crystal, symmetry, case, theory, average volume per atom [Å3/atom], measured
As2 Ge2 Te5, "P3̄m1, #164", -3.6% equibiaxial strain in (0001), rev-vdW-DF2, 26.7, -
Mg1 O8 Ti4, "R3̄m, #166", +0.5% equibiaxial strain in (0001), GFN1-xTB (tight binding), 9.9, -
Ca1 Cd2 P1 Sb1, "P3m1, #156", -, PBE, 26.3, -
Bi3 Sb1 Te6, "R3m, #160", -0.8% equibiaxial strain in (0001), PBE+D3, 34.2, -
As1 Hf1 I1, "P3m1, #156", +1% equibiaxial strain in (0001), PET-OMAD-S+D3(BJ) (machine-learned potential), 25.9, -
InGa4As5, I-4, -, GFN1-xTB (tight binding), 24.2, -
bcc Ta, -, -, rSCAN, 18.0, volume 18.01 Å³/atom (diffraction)
Ag1 Cu3 O2, "Cmce, #64", +2% equibiaxial strain in (001), r2SCAN, 14.2, -
Nb1 S1 Se3 W1, "P3m1, #156", -, rev-vdW-DF2, 20.7, -
AgCuSnSe3, Cm, +0.75% uniaxial strain along [100], MACE-MPA-0 (machine-learned potential), 26.2, -
B1 Fe1 Ni1, "Fmmm, #69", -1% equibiaxial strain in (100), PBEsol, 8.5, -
As1 Ga4 P1 Sb2, "Cm, #8", +1.6% equibiaxial strain in (001), PW91, 26.4, -
N2 O1 Ti2, "Cmc2₁, #36", -, PET-OMAD-S (machine-learned potential), 16.2, -
Ga4NPSb2, R3m, at 1 GPa, PBEsol, 21.5, -
K1 Mg1 N2 Sc1, "P4̄m2, #115", +2.4% uniaxial strain parallel to [001], PBEsol, 19.3, -
matlockite-type LaOCl, -, -1.5% equibiaxial strain in (001), PBE, 19.7, unstrained LaOCl (P4/nmm): volume 19.46 Å³/atom (diffraction)